First-principles data

With DFT-r2SCAN, we obtain for Ga5P4Sb (space group Imm2) (-0.5% (100) biaxial strain) a cell volume per atom of 21.6 Å³ per atom.
Calculations on Mo2RhCo (space group Pmmm) (+3.6% uniaxial strain along [001]) with DFT-HSE06 yield a cell volume per atom of 13.7 Å³ per atom.
Calculations on Ca2IrAgN (space group P4/mmm) with MACE-MPA-0 (machine-learned potential) yield a cell volume per atom of 19.6 Å³ per atom.
Calculations on diamond-structure Pb (space group Fd-3m) with revTPSS yield a cell volume per atom of 41.5 Å³ per atom. Measurements on Pb (Fm-3m) find a volume of 30.32 Å³/atom (diffraction).
Calculations on CsRb2Au3As2 (space group R-3m) with SCAN yield a cell volume per atom of 30.9 Å³ per atom.
Calculations on BaPdO3 (space group P63mc) (+2.4% uniaxial deformation along [11-20]) with PET-OMat-S (machine-learned potential) yield a cell volume per atom of 16.0 Å³ per atom.
Calculations on CoCu2In2 (space group P3m1) (at 16 GPa) with BLYP yield a cell volume per atom of 15.5 Å³ per atom.
With DFT-PBEsol, we obtain for MoPt4 (space group I4/m) (-1% (001) biaxial strain) a cell volume per atom of 14.8 Å³ per atom.